formula  symmetry  system  theory  result  measured
Rh2CaGe2  I4/mmm  -  DFT (r2SCAN)  energy of formation -0.9 eV/atom  -
pseudowollastonite-type SrGeO3  C2/c  -  hybrid DFT (HSE06)  energy of formation -2.4 eV/atom  -
YCu4Al2  I4/mmm  -  DFT (r2SCAN)  bulk modulus 120 GPa  -
BeMgTe2  I-42d  -  Boltzmann equation in r2SCAN  share of the lattice thermal conductivity that is tunnelling between modes at 300 K by the Boltzmann equation in r2SCAN 0.71 %; ratio of the best direction's lattice thermal conductivity to the worst's at 300 K by the Boltzmann equation in r2SCAN 1.14; lattice thermal conductivity in its worst direction at 300 K by the Boltzmann equation in r2SCAN 14.63 W/(m K); mean width of the phonons, as a share of their frequency, at 300 K by the Boltzmann equation in r2SCAN 0.50 %; mean lattice thermal conductivity in r2SCAN at 300 K 16.02 W/(m K)  -
(11-1)-oriented ordered AgIn0.5Ga0.5O2 surface  P2/m  -  DFT (r2SCAN)  ionization energy 5.4 eV  -
(101)-oriented BeCdO2 surface  I-42d  -  DFT (r2SCAN)  surface energy 1.4 J/m2  -
(11-23)-oriented Ta2Sr3O8 surface  R-3m  -  DFT (r2SCAN)  ionization energy 6.0 eV  -
Ta2NiMg2O8  C2/c  -  r2SCAN+U, Reuss's bound at 300 K  Reuss bulk modulus at 300 K by r2SCAN+U 150.4 GPa  -
AgBF4  Pnma  -  AFQMC on the volume (with the RPA's size correction and r2SCAN+rVV10's curve)  volume by AFQMC 12.01 Å³ per atom  volume 12.09 Å³/atom (diffraction)
melilite-type Be2Y2SiO7  -  temperature: 300  Boltzmann equation in the hybrid HSE06  mean lattice thermal conductivity at 300 K by the Boltzmann equation in HSE06 7.10 W/(m K); lattice thermal conductivity in its worst direction at 300 K by the Boltzmann equation in HSE06 6.85 W/(m K); ratio of the best direction's lattice thermal conductivity to the worst's at 300 K by the Boltzmann equation in HSE06 1.11; mean width of the phonons, as a share of their frequency, at 300 K by the Boltzmann equation in HSE06 1.70 %; share of the lattice thermal conductivity that is tunnelling between modes at 300 K by the Boltzmann equation in HSE06 8.51 %  -
(10-2)-oriented NdS2 surface  P21/c  -  r2SCAN+rVV10  surface energy 0.9 J/m2  -
In3Ni2  P-3m1  -  DFT (r2SCAN)  spin polarisation of the current, negative for the minority spin 0.00 %; lowest plasma frequency of any direction 4.28 eV; highest plasma frequency of any direction 5.54 eV; resistivity times mean free path 14.7 10⁻¹⁶ Ω m²; resistivity times mean free path, along the best axis 12.9 10⁻¹⁶ Ω m²; resistivity times mean free path, along the worst axis 20.2 10⁻¹⁶ Ω m²  -